First-principles data

crystal; symmetry; case; functional; result; experiment
Li2CaNb2O7; I4/mmm; -; HSE06; computed Eg^dir 3.498 eV; -
KBiTi2O6; R3, no. 146; -; HSE06; "computed Eg^dir 4.174 eV; median of the energy distribution of optical transitions 7.625 eV"; K0.5Bi0.5TiO3 (alloy, P4mm): optical gap 3.01 eV (ceramic, direct, UV-visible)
CdNb2O6; C2/m, no. 12; (001) plane strained biaxially by -2.4%; HSE06; "computed Eg^dir 4.875 eV; median of the energy distribution of optical transitions 9.093 eV"; -
PbHg5S6; P3m1; -; HSE06; computed Eg^dir 0.802 eV; -
C24H28N2O4; C2/c, no. 15; P = 1 GPa; HSE06+D3(BJ); "computed Eg^dir 2.279 eV; orientationally averaged effective hole mass (harmonic average) 3.213 m_0"; -
NaAgS; Cmme, no. 67; -; HSE06; computed Eg^dir 3.525 eV; -
cubic perovskite LaAlO3; -; -; GW (G₀W₀@PBE); computed Eg^dir 4.958 eV; LaAlO3 (rhombohedral perovskite, R-3c): band gap 5.5 eV (single crystal, 300 K, VUV optical absorption)
SnC2N2Se2; P-1, no. 2; -; evGW0@r2SCAN; computed Eg^dir 3.705 eV; -
Be3PbS4; P-43m; -; HSE06; computed Eg^dir 2.202 eV; -
Bi2Sb2SeTe5; Cm, no. 8; [100]–[010] shear strain: +3%; HSE06@PBE; computed Eg^dir 0.532 eV; -
Ruddlesden–Popper Li2SrNb2O7; I4/mmm, no. 139; -; HSE06; computed Eg^dir 3.461 eV; -
BaB2O4; R3c; -1% uniaxial strain along [0001]; LDA; computed Eg^dir 4.796 eV; -
NaTlZn2P2; P-3m1; -; HSE06; computed Eg^dir 1.975 eV; -
YP5; P2_1/m, no. 11; +3% uniaxial strain parallel to [100]; TASK; computed Eg^dir 1.257 eV; -
BaLa2CdS5; I4/mcm, no. 140; using the BaLa2ZnS5 cell parameters; HSE06; computed Eg^dir 1.994 eV; -
Bi3SbSeTe5; R3m; +3% biaxial strain in the (0001) plane; HSE06+D3; "computed Eg^dir 0.574 eV; strain energy per atom 12.98 meV/atom; average in-plane stress (tensile positive) 2.056 GPa"; -